Calculated properties

- Bi₂TeO₆ (space group Cmce): r2SCAN volume 13.4 Å³/atom
- lithium copper silicide (LiCu₃Si) (space group P4/nmm): r2SCAN volume 11.5 Å³/atom
- Rb2CrSnCl6 (space group I4/m): r²SCAN+U+rVV10 volume 28.2 Å³/atom
- lutetium copper zinc sulfide (LuCu₃ZnS₄) (space group Cc): r2SCAN volume 17.9 Å³/atom
- NaBiSnS4 (space group P4122): r2SCAN volume 25.9 Å³/atom
- Li4TiO4 (space group Fmm2): r2SCAN volume 10.1 Å³/atom
- Ba3Fe2RuO9 (space group R3m): r2SCAN volume 13.4 Å³/atom
- K2AuSb (space group Cmcm): r²SCAN+rVV10 volume 32.9 Å³/atom
- cesium lithium gallium fluoride (Cs₂LiGaF₆) (space group P3̄m1): r2SCAN volume 17.0 Å³/atom; vs observed: volume = 17.20 Å³/atom (diffraction)
- Os₂TaIn intermetallic (space group Fm3̄m): r2SCAN volume 16.2 Å³/atom
- copper tantalum sulfide (CuTa₃S₆) (space group Cm): r2SCAN volume 18.3 Å³/atom
- Ca₄Y₈Co₅Bi intermetallic (space group Immm): r2SCAN volume 26.0 Å³/atom
- V₂W intermetallic (space group P3̄m1): r2SCAN volume 14.2 Å³/atom
- Na3FeO2 (space group P42/mnm): r2SCAN volume 16.0 Å³/atom
- technetium nitride (TcN) (space group P6₃/mmc): r2SCAN volume 9.6 Å³/atom
- Li₂AgBi intermetallic (space group F4̄3m): PBE volume 20.0 Å³/atom; vs observed: volume = 19.10 Å³/atom (diffraction)